First-principles data

SnHfGe2O7 [C2]
functional: SevenNet-l3i5 (machine-learned potential)
ΔE_f: -2.07 eV per atom

PdF3 [P321]
functional: HSE06
remark: doubtful: it includes the strain energy of another functional's geometry
ΔE_f: -1.23 eV per atom
experiment: PdF3 (R-3): formation enthalpy -482 kJ/mol, or -1.25 eV/atom

Rh2B [Pnnm, orthorhombic]
functional: PBEsol
ΔE_f: -0.26 eV per atom

Ga5Sb3Se3 [Pmm2, orthorhombic]
functional: PBEsol
ΔE_f: -0.28 eV per atom

Eu2GeAs2 [Cmc21, orthorhombic]
functional: PBEsol
ΔE_f: -0.92 eV per atom

B20 PtAl [P213]
functional: PET-OMat-S (machine-learned potential)
ΔE_f: -1.05 eV per atom
experiment: formation enthalpy -199.9 kJ/mol (quoted from the de Boer and Pretorius compilations)

MgLa2NbO6 [R-3, rhombohedral]
functional: r²SCAN+rVV10
remark: doubtful: it includes the strain energy of another functional's geometry
ΔE_f: -3.37 eV per atom

Sc8RuCu2 [C2/m, monoclinic]
functional: PET-OMAD-S (machine-learned potential)
ΔE_f: -0.25 eV per atom